Computed values

formula; symmetry; case; theory; volume per atom [Å³ per atom]; experimental value
Ga6P3As2Sb; P-4m2; -; PET-MAD-S 1.6 (machine-learned potential); 22.4; -
TiV; Imma; -; r²SCAN; 15.2; -
Cu2In; Fd-3m; -; LDA; 14.1; -
Sn2Cd2ZnTe5; R3m; -; HSE; 37.9; -
NiSi; Pmmn; -; AM05; 11.2; NiSi (Pnma): volume = 12.10 Å³/atom (diffraction)
Zr4CoCu; Cmmm; -; LDA; 17.5; -
ScAlN2; P4mm; -; PET-OMat-S (machine-learned potential); 10.2; -
GaTaO4; I41md; -; HSE; 10.9; -
Cs2BaCl2Br2; I4/mmm; -; r²SCAN; 46.4; -
Cu3Sn2S2; R-3m; -; SG4; 16.9; -
NaLiBe2Sb2; P-3m1; uniaxially strained by +2.4% along [11-20]; GGA-PBEsol; 19.6; -
Ti3Ir2Si3; P-62m; -; PET-OMAD-S (machine-learned potential); 14.9; -
MgZn2S3; Imm2; -; PET-OMAD-S (machine-learned potential); 20.3; -
Ta5W; P-3m1; under an applied pressure of 4 GPa; r²SCAN; 17.3; -
LaY2LuO6; P3m1; -; r²SCAN; 14.0; -
PdAs2; Pnnm; -; vdW-DF2; 21.7; PdAs2 (Pa-3): volume = 17.87 Å³/atom (diffraction)